PBEsol gives LuPo (R-3m, rhombohedral) a volume per atom of 29.1 Å³ per atom. Experiment gives LuPo (Fm-3m) a volume of 29.20 Å³/atom (diffraction).
HSE06 gives ordered PbS<sub>0.5</sub>Te<sub>0.5</sub> (C2/m, monoclinic) a volume per atom of 30.3 Å³ per atom.
PET-OMat-S (machine-learned potential) gives MnFeCo3Ni2Pd (P-1) a volume per atom of 11.8 Å³ per atom.
SevenNet-0 (machine-learned potential) gives Ca2O6ScTa (Fm-3m) a volume per atom of 13.1 Å³ per atom.